Computed values

At the PBE level, scandium fluoride (ScF<sub>3</sub>) [Pm-3m] shows a lowest zone-center optical phonon frequency (negative if imaginary) of 125.4 cm⁻¹.
According to PBE0, SiSn [F-43m] (+2% uniaxial strain along [111], other dimensions held) (remark: doubtful: the step to a band edge, which was taken from another method's bands, may not hold here) has a computed smallest direct gap of 1.632 eV.
According to LDA, AlVAs<sub>2</sub>I<sub>2</sub> [Cm] (-1.5% [010] uniaxial strain) has a density of electronic states g(E) within roughly 0.2 eV on either side of the Fermi level of 0.517 states/eV per atom and a largest local spin magnetic moment μ<sub>spin</sub> of 0.000 Bohr magnetons.
According to r2SCAN+D3(BJ)-ATM, Al<sub>5</sub>GaP<sub>6</sub> [P31m] (ε<sub>biax</sub> = +1.6% in the (0001) plane) has an atomic volume of 20.8 Å³ per atom.
According to PBEsol, CSi<sub>5</sub> [P3m1] has a computed bandgap of 0.00 eV.
At the PBE level, PdNiSn2 [P21/m] shows an enthalpy of formation of -0.35 eV per atom.
At the rev-vdW-DF2 level, δ-niobium nitride (remark: doubtful) shows a density of electronic states g(E) within roughly 0.2 eV on either side of the Fermi level of 0.454 states/eV per atom.
At the SCAN level, B2 ScRh shows an atomic volume of 16.3 Å³ per atom. In experiments on it, the volume is 16.45 Å³/atom (diffraction).